Calculated properties

TaGeAs (P4/nmm) | r²SCAN | EFG tensor eigenvalue V_zz for Ta: -18.6 ×10²¹ V/m² | asymmetry parameter of the electric field gradient at Ta: 0.00 | Ta quadrupolar coupling constant C_Q (absolute value): 1428 MHz | highest pure quadrupole resonance frequency of tantalum: 306 MHz | EFG tensor eigenvalue V_zz for Ge: -12.3 ×10²¹ V/m² | asymmetry parameter of the electric field gradient at Ge: 0.00
Sr4Zr4O11 (Pm) | r²SCAN | pressure coefficient of the band gap dE_g/dP: -0.2 meV/GPa | calculated dE_g/d ln V: 0.03 eV | calculated direct band gap deformation potential ∂E_g,dir/∂ln V: 1.03 eV | bulk modulus: 138 GPa
FeCo2Rh9 (P4/mmm) | r²SCAN | elastic constant C11: 343 GPa | elastic constant C12: 201 GPa | elastic constant C13: 201 GPa | elastic constant C33: 345 GPa | elastic constant C44: 166 GPa | elastic constant C66: 168 GPa
Pt2Cu3Zn4 (C2/m) | r²SCAN | formation energy: -0.3 eV atom⁻¹
C14H15Cl2N3Zn (P-1) | r²SCAN+rVV10 | avg. Bader vol. (N): 13.1 Å³ | avg. Bader vol. (H): 6.7 Å³ | avg. Bader vol. (Zn): 12.1 Å³ | avg. Bader vol. (C): 10.3 Å³ | avg. Bader vol. (Cl): 33.1 Å³
ZrSnSe2 (R-3m) | r²SCAN+rVV10 | absorption cross section per unit volume of a small sphere in water from 400 to 700 nm: 27 μm²/μm³ | absorption cross section per unit volume of a small sphere in water from 700 to 1350 nm: 9.8 μm²/μm³
Pr2O2S (P-3m1) | r²SCAN (remark: 4f levels left out) | pressure coefficient of the band gap dE_g/dP: 20.0 meV/GPa | calculated dE_g/d ln V: -2.23 eV | calculated direct band gap deformation potential ∂E_g,dir/∂ln V: -3.54 eV | bulk modulus: 112 GPa
K2TbErTe4 (P2/m) | r²SCAN+rVV10 shifted to the HSE06 gap (remark: 4f levels left out) | calculated absorption onset energy minus bandgap: 0.97 eV | optical absorption edge at 10 μm⁻¹ (direct transitions only): 2.95 eV | direct optical absorption coefficient α at λ = 589 nm: 0.022 per μm | maximum theoretical PV efficiency for a 0.5-micrometer-thick absorber (direct absorption only): 4.8 %
Al2SnSe4 (I4/m) | r²SCAN+rVV10 | conduction-band effective mass parallel to the ab plane: 0.71 mₑ | electron effective mass along c: 0.31 mₑ
KNa2AsO4 (Pmn21) | HSE06 | calculated bandgap: 5.5 eV
Na4CdTl3 (P-4m2) | r²SCAN | EFG tensor eigenvalue V_zz for Cd: -1.18 ×10²¹ V/m² | asymmetry parameter of the electric field gradient at Cd: 0.00
AlH2P3O10 (P21/c) | r²SCAN | volume: 11 Å3/atom; vs observed: volume 11.01 Å³/atom (diffraction)
CaNi2(P2O7)2 (P1) | r²SCAN+U | ⟨q_Bader⟩(Ca): 1.68 e | ⟨q_Bader⟩(Ni): 1.49 e | ⟨q_Bader⟩(P): 3.88 e | ⟨q_Bader⟩(O): -1.44 e
Rb3IF8 (P63mc) | r²SCAN | avg. Bader vol. (Rb): 25.5 Å³ | avg. Bader vol. (I): 11.8 Å³ | avg. Bader vol. (F): 16.1 Å³
Ti3VSe8 (R-3m) | HSE06 | calculated bandgap: 0.0 eV
BaZn2Ge2 (I4/mmm) | r²SCAN | volume: 22 Å3/atom